Simulation summary

formula	space group	case	measured	theory	remark	work function [eV]
vanadium disulfide (VS$_{2}$)	No. 164	nanosheet, thickness of 2 layers	-	PBE	-	5.51
PtPd	No. 12	(100) surface plane, d$_{slab}$ = 18.2 Å	-	PBE	-	5.49
tetraindium tritelluride (In$_{4}$Te$_{3}$)	No. 166	(10$\bar{1}$1) surface plane, d$_{slab}$ = 3.7 Å	-	PBEsol	-	4.43
TiMoGeSi$_{3}$	No. 5	(100) surface plane, d$_{slab}$ = 6.2 Å	-	PBEsol	-	4.41
NiAl$_{2}$	No. 71	(001) surface plane, d$_{slab}$ = 8.0 Å	-	LDA	-	4.03
alpha-cobalt	No. 194	(0001) surface plane, d$_{slab}$ = 7.9 Å	work function 5.1 eV (hcp, (0001) face, 300 K, photoemission)	LDA	-	4.26
hafnia (HfO$_{2}$)	-	neutral Hf-site vacancy in a sheet, supercell of 36 atoms	-	PBE	-	7.98
LiZn$_{3}$	No. 194	(0001) surface plane, d$_{slab}$ = 8.6 Å	-	r²SCAN	-	4.22
NiAs-type RhBi	-	(10$\bar{1}$0) surface plane, d$_{slab}$ = 10.9 Å	-	PBE	-	4.31
CoNiB$_{2}$	No. 31	(100) surface plane, d$_{slab}$ = 8.9 Å	-	PBEsol	-	5.36
TaNbW$_{2}$Mo$_{2}$	No. 38	(010) surface plane, d$_{slab}$ = 4.5 Å	-	PBEsol	-	4.63
HfTa$_{2}$C$_{3}$	No. 63	(001) surface plane, d$_{slab}$ = 6.7 Å	-	rev-vdW-DF2	-	3.60
iron (Fe)	No. 225	(110) surface plane, d$_{slab}$ = 6.0 Å	Fe (phase not stated): work function 4.5 eV (single crystal, (110) face, stepped surface)	revPBE	doubtful	4.25
NiCr$_{2}$Te$_{4}$	No. 12	(001) surface plane, d$_{slab}$ = 11.9 Å	-	r²SCAN	-	4.77
CaAg	No. 63	(001) surface plane, d$_{slab}$ = 11.7 Å	-	WC	-	3.13
FeB-type manganese monoboride	-	(001) surface plane, d$_{slab}$ = 8.1 Å	-	r²SCAN	doubtful	4.63